* wurtzite GaN in P63mc, at 8 GPa: Tersoff (force field) volume 11.0 Å³ per atom [expt.: GaN (P63mc) at ambient pressure: volume 11.52 Å³/atom (diffraction)]
* zinc blende GaSb in No. 216, +1% uniaxial strain along [001]: PW91 volume 29.9 Å³ per atom
* bcc Rb, at 6 GPa: LDA volume 42.4 Å³ per atom [expt.: Rb (Im-3m) at ambient pressure: volume 88.56 Å³/atom (90 K, diffraction)]
* SnP3 in No. 166: WC volume 20.5 Å³ per atom [expt.: volume 20.65 Å³/atom (diffraction)]